DFT results

CdHg<sub>2</sub>Tl<sub>2</sub>Te<sub>4</sub> [C2] was studied in PBEsol, where its net magnetic moment equals 0.0 μB/atom.
In experiments on Bi2O3 (Pccn), the volume is 17.62 Å³/atom (293 K, diffraction). ε-bismuth oxide was studied in r2SCAN+rVV10, where its volume equals 17 Å³/atom.
KTiO2F [P4/mmm] was studied in r2SCAN, where its formation energy equals -3.1 eV/atom.
FeAsO4 [P3121] was studied in r2SCAN+U, where its net magnetic moment equals 0.0 μB/atom.
Within r2SCAN+rVV10, CdSrK<sub>2</sub>Sb<sub>2</sub> [Pmc2<sub>1</sub>] is found to have a density of 4.36 g/cm³ and a cohesive energy of 2.57 eV/atom.
Within PBE, NaNbN2 [R-3m] is found to have a density of 4.93 g/cm³, an energy above competing phases of -150 meV/atom and a cohesive energy of 5.43 eV/atom.
Nb<sub>4</sub>Ag<sub>2</sub>Na<sub>5</sub>O<sub>8</sub> [P-3m1] was studied in r2SCAN, where its formation energy equals -2.1 eV/atom.
Within r2SCAN, Sc2VH6 [Immm] is found to have a net magnetic moment of 0.0 μB/atom.
Within r2SCAN+U+V (U and V by linear response), MoHgNa<sub>2</sub>F<sub>4</sub> [I4/m] (element: Mo) is found to have a largest moment of an atom by r2SCAN+U+V of 2.06 μB.
PdTiSi [Pnma] was studied in r2SCAN, where its density equals 6.87 g/cm³, its energy above competing phases equals -92 meV/atom, its cohesive energy equals 5.35 eV/atom and its states at Fermi level equals 0.13 per eV per atom.
Within r2SCAN, MnBe2C2 [P-3m1, trigonal] is found to have a largest atomic moment of 2.49 μB, a magnetisation of 0.00 T, a size of the spin polarisation at Fermi level of 0.0 % and a lead of parallel spins over the best other order of -29 meV per magnetic atom.
TiZr<sub>2</sub>NS<sub>2</sub> [P6<sub>3</sub>/mmc] was studied in r2SCAN, where its density equals 5.69 g/cm³, its energy above competing phases equals 118 meV/atom, its cohesive energy equals 6.23 eV/atom and its states at Fermi level equals 0.23 per eV per atom.